{"formula": "AgBr6Rb2Sc", "sg": "Fm-3m, No. 225", "case": "+4.5% biaxial strain in the (111) plane", "xc": "PET-OMat-S (machine-learned potential)", "mean atomic volume [Å³/atom]": 35.2}
{"formula": "Cr2N4TiZr", "sg": "Pmm2, No. 25", "xc": "PBE", "remark": "doubtful: it includes the strain energy of another functional's geometry", "E_f [eV per atom]": -1.31}
{"formula": "Cd3MgS3Se", "sg": "P3m1", "xc": "PBE", "polycrystalline shear modulus in the Voigt-Reuss-Hill approximation [GPa]": 16.71, "isotropic Young's modulus in the Voigt–Reuss–Hill (VRH) scheme [GPa]": 45.25, "stiffness matrix element C11 [GPa]": 75.61, "stiffness matrix element C12 [GPa]": 42.92, "stiffness matrix element C13 [GPa]": 36.49}
{"formula": "Li2NbO6V", "sg": "R-3, No. 148", "xc": "PET-OMAD-S (machine-learned potential)", "polycrystalline shear modulus in the Voigt-Reuss-Hill approximation [GPa]": 97.18, "isotropic Young's modulus in the Voigt–Reuss–Hill (VRH) scheme [GPa]": 238.2, "stiffness matrix element C11 [GPa]": 277.9, "stiffness matrix element C12 [GPa]": 59.78, "stiffness matrix element C13 [GPa]": 90.12, "stiffness matrix element C33 [GPa]": 266.0}
{"formula": "MgZnO2", "sg": "R3m", "case": "+0.8% biaxial strain in the (0001) plane", "xc": "rigid-ion Morse (force field)", "mean atomic volume [Å³/atom]": 12.0}
{"formula": "Mo2Se3Te", "sg": "Pmm2, No. 25", "case": "-2.25% biaxial strain in the (010) plane, other dimensions held", "xc": "HSE06@PBE", "calculated bandgap [eV]": 0.91, "experimental value": "Mo2Se3Te (alloy, P63/mmc): optical gap 1.42 eV (1 layer, photoluminescence peak)"}
{"formula": "MgO2Sn", "sg": "P4mm, No. 99", "xc": "PBE+D3(BJ)", "cell parameter a [Å]": 3.865, "density [g/cc]": 4.255, "average nearest-neighbor distance [Å]": 2.056}
{"formula": "Pb2HfNbO6", "sg": "I4/m", "xc": "SevenNet-l3i5 (machine-learned potential)", "mean atomic volume [Å³/atom]": 14.0}
{"formula": "PtRu2", "sg": "Immm, No. 71", "xc": "optB88-vdW", "density of states N(E) averaged over approximately EF ± 0.2 eV [states/eV per atom]": 0.825, "Fermi velocity averaged over the Fermi surface [10⁵ m/s]": 4.915}
{"formula": "WMo", "sg": "Cmme", "xc": "r²SCAN", "density of states N(E) averaged over approximately EF ± 0.2 eV [states/eV per atom]": 0.493, "Fermi velocity averaged over the Fermi surface [10⁵ m/s]": 7.709}
{"formula": "10H-zinc sulfide", "sg": "P63mc, No. 186", "case": "-1% uniaxial strain along [11-20]", "xc": "r²SCAN", "electron effective mass [m₀]": 0.20, "experimental value": "unstrained ZnS (phase not stated): electron mass 0.28 m_e (at Γ)"}
{"formula": "Cr2Mo5", "sg": "Fmmm, No. 69", "case": "+2% biaxial strain in the (001) plane", "xc": "r²SCAN", "calculated bandgap [eV]": 0.00}
{"formula": "Cd4SeTe3", "sg": "Pm, No. 6", "xc": "WC", "remark": "doubtful: it includes the strain energy of another functional's geometry", "E_rel (reference: Cm ordering, 42% unlike pairs) [meV/atom]": -2.020}
{"formula": "AuCuO2Rb6", "sg": "P-6m2, No. 187", "case": "+2.4% biaxial strain in the (0001) plane", "xc": "PBEsol", "mean atomic volume [Å³/atom]": 34.9}
{"formula": "Cu2InO4Sc", "sg": "P2/m, No. 10", "xc": "PBE", "polycrystalline shear modulus in the Voigt-Reuss-Hill approximation [GPa]": 38.55, "isotropic Young's modulus in the Voigt–Reuss–Hill (VRH) scheme [GPa]": 105.0, "Poisson's ratio (Voigt–Reuss–Hill average)": 0.361, "polycrystalline P-wave velocity [km s⁻¹]": 5.786, "transverse elastic wave velocity in the polycrystal [km s⁻¹]": 2.696}
{"formula": "HfSnO4", "sg": "P4/mmm", "xc": "GLLB-SC", "mh* (harmonic average over directions) [m₀]": 1.018}
{"formula": "Cd3SSe2", "sg": "Cc", "xc": "PBE+D3(BJ)", "remark": "doubtful: it includes the strain energy of another functional's geometry", "E_f [eV per atom]": -0.59}
{"formula": "Li2ZrF6", "sg": "P-31m", "xc": "LDA", "remark": "doubtful", "electron effective mass [m₀]": 4.34}
{"formula": "Ga2In2SSe3", "sg": "P3m1, No. 156", "case": "-1.5% biaxial strain in the (0001) plane", "xc": "LDA", "elastic strain energy [meV/atom]": 3.792, "⟨σ∥⟩ (tension positive) [GPa]": -1.652}
{"formula": "HfZr2SnS8", "sg": "I-4", "case": "at 4 GPa", "xc": "PBEsol", "electron effective mass [m₀]": 0.50}
{"formula": "w-aluminum nitride", "xc": "revPBE+D3", "remark": "without LO-TO splitting", "highest-frequency Γ mode without LO–TO splitting [cm⁻¹]": 728, "experimental value": "AlN (F-43m): highest zone-centre phonon 646 cm⁻¹ (film, infrared spectroscopic ellipsometry)"}
{"formula": "PbSeTeZn", "sg": "R3m, No. 160", "xc": "GLLB-SC", "electron effective mass [m₀]": 0.45}
{"formula": "lead metastannate", "sg": "Amm2, No. 38", "case": "+2.25% biaxial strain in the (010) plane", "xc": "PET-MAD-S 1.6 (machine-learned potential)", "remark": "without LO-TO splitting", "highest-frequency Γ mode without LO–TO splitting [cm⁻¹]": 629}
{"formula": "boron antimonide", "case": "2D form", "xc": "revPBE+D3(BJ)", "E_vac − E_VBM [eV]": 4.53}
{"formula": "PZT 50/50", "sg": "Fm-3m, No. 225", "xc": "PBEsol", "mh* (harmonic average over directions) [m₀]": 0.437}
{"formula": "tin diselenide", "case": "2D form", "xc": "HSEsol", "calculated bandgap [eV]": 1.39}
{"formula": "Ba3HfO9Ti2", "sg": "P4/mmm, No. 123", "case": "at 6 GPa", "xc": "PET-OMat-S (machine-learned potential)", "mean atomic volume [Å³/atom]": 13.3}
{"formula": "Bi8InLiTe14", "sg": "P2/m, No. 10", "xc": "PBE+D3(BJ)", "E_f [eV per atom]": -0.28}
{"formula": "CdSe2Zn", "sg": "P3m1, No. 156", "xc": "HSE06@PBE", "calculated smallest valence-to-conduction band gap at the same k-point [eV]": 1.533, "experimental value": "CdSe2Zn (alloy, F-43m): band gap 2.1 eV (experimental value quoted from Adachi's 2009 compilation)"}
{"formula": "AlGaIn2P4", "sg": "P-4m2, No. 115", "case": "+0.5% biaxial strain in the (001) plane", "xc": "HSE06@PBE", "calculated smallest valence-to-conduction band gap at the same k-point [eV]": 2.030}
{"formula": "ZrGe2SiSe8", "sg": "Imm2", "case": "at 4 GPa", "xc": "optB88-vdW", "density of states N(E) averaged over approximately EF ± 0.4 eV [states/eV per atom]": 0.501}
{"formula": "indium phosphide", "sg": "P63/mmc, No. 194", "xc": "PBEsol", "density of states N(E) averaged over approximately EF ± 0.2 eV [states/eV per atom]": 0.349, "Fermi velocity averaged over the Fermi surface [10⁵ m/s]": 6.977, "E − EZB [meV/atom]": 243.0}